{"formula": "Fe₆CoGe", "sg": "C2/m, monoclinic", "xc": "hybrid DFT (HSE06)", "density of states within about 0.4 eV of the Fermi level [states/eV per atom]": 0.216, "spin polarisation near the Fermi level [%]": -3.59, "largest spin moment on one atom [μB]": 3.203}
{"formula": "GeSi₂", "sg": "P-4m2, tetragonal", "case": "neutral Ge-on-Si antisite (GeSi) (site 4 of 5), calculated in a cell of 48 atoms", "xc": "hybrid DFT (HSE06)", "theoretical widest gap near the Fermi level [eV]": 1.008, "theoretical gap between filled and empty levels [eV]": 1.008}
{"formula": "BaAuO₂(110) surface", "sg": "C2/m, monoclinic", "case": "20.6-Å-thick slab", "xc": "MS1", "remark": "doubtful: it includes the strain energy of another functional's geometry", "surface energy [J/m2]": 1.05}
{"formula": "ScRh3", "sg": "Pm-3m", "case": "(111) surface, 9.0 Å film", "xc": "r2SCAN+SOC", "density of states within about 0.2 eV of the Fermi level [states/eV per atom]": 0.846}
{"formula": "ZrS₂I₂", "sg": "P-1, triclinic", "xc": "HSE06+D3", "volume [Å³/atom]": 31.7}
{"formula": "Au₃CuSn₄", "sg": "P-3m1, trigonal", "case": "neutral Au vacancy (VAu) (site 4 of 4), vs. pure elements, 48 atoms/cell", "xc": "DFT (PBEsol)", "formation energy [eV]": 0.52}
{"formula": "Ta₄FeCo", "sg": "I422, tetragonal", "case": "neutral Ta-on-Fe antisite (TaFe), calculated in a cell of 24 atoms", "xc": "DFT (r2SCAN)", "mean outward shift of the defect site's first shell of neighbours [Å]": 0.105, "largest shift of a host atom [Å]": 0.132}
{"formula": "ordered Ta₀.₅Nb₁.₅S₅", "sg": "P1, triclinic", "xc": "DFT (r2SCAN)", "hole mass (harmonic mean over directions) [m_e]": 0.517, "energy of mixing from Ta2S5 and Nb2S5 in the C2/c structure [meV/atom]": 0.309}
{"formula": "K₃Na₃Cd₃SnPb₂S₁₂", "sg": "C2, monoclinic", "xc": "DFT (r2SCAN)", "hole mass (harmonic mean over directions) [m_e]": 0.995, "median energy of the optical transitions [eV]": 5.758, "energy of mixing from KNaCdSnS4 and KNaCdPbS4 in the I-4 structure [meV/atom]": 0.323}
{"formula": "TiS₂I₂", "sg": "C2/m, monoclinic", "case": "2D sheet, 1L", "xc": "PBEsol+DMFT", "largest lasting moment of a d shell in the paramagnet [μB]": 0.039, "largest instantaneous moment of a d shell [μB]": 1.452}
{"formula": "CoNi₃CuAl₅", "sg": "P4mm, tetragonal", "case": "substitutional Zn on the Ni site (ZnNi) (site 1 of 3), substitution level 1/12", "xc": "DFT (r2SCAN)", "remark": "doubtful: it includes the strain energy of another functional's geometry", "substitution energy [eV]": 1.41}
{"formula": "Cs₂TiF₆(110) surface", "sg": "Fm-3m, cubic", "case": "12.7-Å-thick slab", "xc": "HISS+SOC", "remark": "doubtful: it includes the strain energy of another functional's geometry", "surface energy [J/m2]": 0.12}
{"formula": "MoRh₃Al₂", "sg": "P4/mmm, tetragonal", "case": "substitutional Fe on the Rh site (FeRh) (13-fold site), substitution level 1/12", "xc": "DFT (PBEsol)", "substitution energy [eV]": 0.73}
{"formula": "SrSbAsO₆(11-20) surface", "sg": "P312, trigonal", "case": "7.7-Å-thick slab", "xc": "DFT (r2SCAN)", "ionization energy [eV]": 7.39}
{"formula": "La₂YIn₃SeS₅", "sg": "Cm, monoclinic", "xc": "hybrid DFT (HSE06)", "density [g/cm³]": 4.631, "mean distance to the nearest neighbour [Å]": 2.888, "lattice constant a [Å]": 7.255, "lattice constant b [Å]": 12.52, "lattice constant c [Å]": 7.877, "β of the conventional cell [°]": 107.6}
{"formula": "Cd5S2Te3", "sg": "Imm2", "case": "neutral Te vacancy (site 1 of 2), 30-atom cell, from the pure elements", "xc": "DFT (r2SCAN)", "formation energy [eV]": 2.69}
{"formula": "ordered Al₀.₅Ga₁.₅Te₅", "sg": "Cm, monoclinic", "xc": "r2SCAN+rVV10", "volume [Å³/atom]": 32.6}
{"formula": "Zn₃V₂O₈", "sg": "Cmce, orthorhombic", "case": "substitutional Nb on the vanadium site (Nb_V), substitution level 1/4", "xc": "hybrid DFT (HSE06)", "theoretical widest gap near the Fermi level [eV]": 4.681, "theoretical gap between filled and empty levels [eV]": 4.681, "observed": "undoped Zn3V2O8 (Cmce): band gap = 2.96 eV (powder, UV-vis absorption edge with integrating sphere)"}
{"formula": "Y₂ZrCo₂(100) surface", "sg": "Immm, orthorhombic", "case": "7.5-Å-thick slab", "xc": "optPBE-vdW", "density of states within about 0.2 eV of the Fermi level [states/eV per atom]": 1.059}
{"formula": "Co2NiPtB4", "sg": "Cm", "xc": "DFT (PBEsol)", "volume [Å³/atom]": 8.4}
{"formula": "Ca2Cu3ZnGa4", "sg": "P-4m2", "case": "neutral Zn-on-Ga antisite (site 1 of 3), 30-atom cell", "xc": "DFT (PBEsol)", "density of states within about 0.4 eV of the Fermi level [states/eV per atom]": 0.413}
{"formula": "Mg2HfSnO6", "sg": "R3", "case": "neutral Sn vacancy, 40-atom cell", "xc": "DFT (r2SCAN)", "net spin moment of the cell [μB]": 4, "largest spin moment on one atom [μB]": 0.730}
{"formula": "PdAu3Cu2In3", "sg": "P-62m", "xc": "r2SCAN+SOC", "remark": "doubtful: it includes the strain energy of another functional's geometry", "formation energy [eV/atom]": -0.16}
{"formula": "YNiGe", "sg": "Pnma, orthorhombic", "case": "neutral Ge vacancy (VGe), vs. pure elements, 24 atoms/cell", "xc": "DFT (PBEsol)", "formation energy [eV]": 3.04}